Calculated properties

## In2Ga6Se5S3 [P3m1], +1.6% uniaxial strain along [11-20], other dimensions held
HSE06@PBE results
computed smallest direct gap: 1.321 eV

## Cd5S3Se2 [Cm], +3% biaxial strain in the (001) plane
DFT (PBE) results
computed smallest direct gap: 0.619 eV

## Sr₂BiTaO₆ [Amm2]
DFT (PBE) results
computed smallest direct gap: 1.676 eV

## ordered Sn₀.₅Ge₀.₅O₂ [Cmmm]
GW (G₀W₀@LDA) results
computed smallest direct gap: 2.296 eV

## aluminum niobate (AlNbO₄) [Cmmm], +2% biaxial strain parallel to (001)
DFT (PBE) results
computed smallest direct gap: 1.383 eV

## HfGeSiO₆ [P2]
DFT-LDA results
computed smallest direct gap: 4.179 eV

## CsAuSe [Cmcm], +2.25% biaxial strain parallel to (001)
GW (G₀W₀@PBE) results
computed smallest direct gap: 2.988 eV

## ordered Ge₀.₇₅Si₀.₂₅O₂ [C2/m]
DFT (PBE) results
computed smallest direct gap: 1.887 eV

## ordered In₀.₅Ga₁.₅O₃ [Cm]
PBE0@PBE results
computed smallest direct gap: 3.606 eV
measured: In0.5Ga1.5O3 (alloy, monoclinic beta-Ga2O3 type (dominant), C2/m): band gap = 4.55 eV (film)

## K₂GeAs₂ [Ibam], +1% biaxial strain parallel to (001)
HSE06@PBE results
computed smallest direct gap: 1.614 eV

## ZnCd₂Se₂Te [P3m1]
GW (G₀W₀@PBE) results
computed smallest direct gap: 1.026 eV

## BaBiS₂F [P4/nmm], keeping the SrBiS₂F lattice
HSE06@PBE results
remark: doubtful
computed smallest direct gap: 1.212 eV